Calculated properties

## PbGa2O4 in Ama2
DFT (r2SCAN) results
atomic volume: 15.2 Å³/atom
measured: volume = 15.07 Å³/atom (diffraction)

## Bi2SeS2 in Pnma, no. 62
r2SCAN+rVV10 results
atomic volume: 26.6 Å³/atom

## LuHf2ZrC2N2 in Pmma
DFT (r2SCAN) results
atomic volume: 12.6 Å³/atom

## cadmium zinc chloride Cd2Zn5Cl12 in P1, no. 1
r2SCAN+rVV10 results
atomic volume: 24.6 Å³/atom

## Ag2MnTeO6 in R3
r2SCAN+U+rVV10 results
atomic volume: 12.6 Å³/atom

## Cu2B2O3I2 in P321, no. 150
DFT (r2SCAN) results
atomic volume: 19.7 Å³/atom

## NaBaHfSbO6 in F-43m, no. 216
hybrid DFT (HSE06) results
atomic volume: 13.3 Å³/atom

## tetragonal zircon BiVO4 in I41/amd
DFT (r2SCAN) results
atomic volume: 14.3 Å³/atom
measured: volume = 14.63 Å³/atom (diffraction)

## NiIr11PtCdSn12Bi2 in R3m, no. 160
DFT (r2SCAN) results
atomic volume: 20.3 Å³/atom

## rhenium mercury phosphide ReHg7P16 in Amm2, no. 38
r2SCAN+rVV10 results
atomic volume: 20.9 Å³/atom

## BeF2 in Cm
r2SCAN+rVV10 results
atomic volume: 15.5 Å³/atom
measured: BeF2 (P6222): volume = 12.43 Å³/atom (diffraction)

## Be5Sb2Te4 in I41/amd
r2SCAN+rVV10 results
atomic volume: 23.4 Å³/atom

## β-GaSe in P63/mmc, no. 194
vdW-DF-cx results
atomic volume: 24.6 Å³/atom
measured: volume = 24.13 Å³/atom (diffraction)

## M'-fergusonite HoTaO4
DFT (r2SCAN) results
atomic volume: 12.1 Å³/atom

## NaMg3SbO6 in C2, no. 5
DFT (r2SCAN) results
atomic volume: 10.9 Å³/atom

## 2H-ZnS
hybrid DFT (HSE06) results
atomic volume: 20.0 Å³/atom
measured: volume = 19.81 Å³/atom (diffraction)

## potassium copper zirconium sulfide KCuZrS3 in Cmcm, no. 63
DFT (r2SCAN) results
atomic volume: 21.6 Å³/atom

## technetium antimonide TcSb2 in Pnnm, no. 58
DFT (r2SCAN) results
atomic volume: 22.4 Å³/atom

## AgPbZn2(AsO4)3 in C2/c, no. 15
DFT (r2SCAN) results
atomic volume: 13.2 Å³/atom

## sodium tantalum nitride Na3Ta8N12 in P-31m, no. 162
DFT (r2SCAN) results
atomic volume: 11.4 Å³/atom

## potassium tin oxide K2Sn2O3 in P42/nnm, no. 134
DFT (r2SCAN) results
atomic volume: 21.3 Å³/atom
measured: K2Sn2O3 (R-3m): volume = 21.28 Å³/atom (diffraction)

## Ba2Zr2Al7Bi intermetallic in P-3m1, no. 164
DFT (PBEsol) results
atomic volume: 25.5 Å³/atom

## Ti7CdC6H2 in R-3m
DFT-LDA results
atomic volume: 9.9 Å³/atom

## Ni2GeSi3 in R-3m
DFT (r2SCAN) results
atomic volume: 13.6 Å³/atom